Calculated properties

[PBE] BaPbHf₂O₆ in R3m: total magnetic moment per atom = 0.00 μ_B/atom
[PBE] Rb₃Sb₂Br₉ in P3̄m1: total magnetic moment per atom = 0.00 μ_B/atom
[r2SCAN] Mn₃O₂(SO₄)₂ in P2₁/c: total magnetic moment per atom = 0.00 μ_B/atom
[r2SCAN] KFeP in P63/mmc: total magnetic moment per atom = 0.00 μ_B/atom
[r²SCAN+rVV10] V₆NiGa in Pm3̄: total magnetic moment per atom = 0.35 μ_B/atom
[PBE] brownmillerite-type C2A: total magnetic moment per atom = 0.00 μ_B/atom
[r2SCAN] rubidium copper trifluoride (RbCuF₃) in C222₁: total magnetic moment per atom = 0.00 μ_B/atom
[PBE] uranium monoarsenide (UAs) in R3̄m: total magnetic moment per atom = 0.00 μ_B/atom
[r2SCAN] CaSnTeO₆ in P312: total magnetic moment per atom = 0.00 μ_B/atom
[r²SCAN+U+rVV10] CrOF₂ in C2/c: total magnetic moment per atom = 0.50 μ_B/atom
[PBE] barium iridium trioxide (BaIrO₃) in Pnma: total magnetic moment per atom = 0.00 μ_B/atom; vs expt.: BaIrO3 (9-layer polytype, C2/m): saturation moment per atom = 0.006 μB (5 K, magnetisation)
[r²SCANh] Ba2(SeO3)(SeO4) in Pmc21: total magnetic moment per atom = 0.00 μ_B/atom
[r²SCAN+rVV10] RbFe₂F₆ in Imma: total magnetic moment per atom = 0.01 μ_B/atom
[r²SCAN+U+rVV10] iron(III) chloride (FeCl₃) in Im3̄: total magnetic moment per atom = 0.00 μ_B/atom
[r2SCAN] RbPdF₄ in C2/c: total magnetic moment per atom = 0.00 μ_B/atom
[r²SCAN+rVV10] BiC₆F₃ in P3m1: total magnetic moment per atom = 0.00 μ_B/atom
[HSEsol] Ba₂Cd₂Sb₃ in C2/m: total magnetic moment per atom = 0.00 μ_B/atom
[r²SCAN+rVV10] Cs2CdI2Cl4 in P4/mmm: total magnetic moment per atom = 0.00 μ_B/atom
[r2SCAN] Mo4BP3 in Cmcm: total magnetic moment per atom = 0.00 μ_B/atom
[r²SCAN+rVV10] corderoite (Hg₃S₂Cl₂): total magnetic moment per atom = 0.00 μ_B/atom
[PBE] MnGaGe in P4/nmm: total magnetic moment per atom = 0.69 μ_B/atom; vs expt.: saturation moment per atom = 0.5533 μB (4.2 K, saturation magnetization)
[r²SCAN+rVV10] Ag₅InSe₄ in P2₁: total magnetic moment per atom = 0.00 μ_B/atom
[r2SCAN] Sr2RuH4 in I4/mmm: total magnetic moment per atom = 0.00 μ_B/atom
[r²SCAN+rVV10] LiCdSb in F4̄3m: total magnetic moment per atom = 0.00 μ_B/atom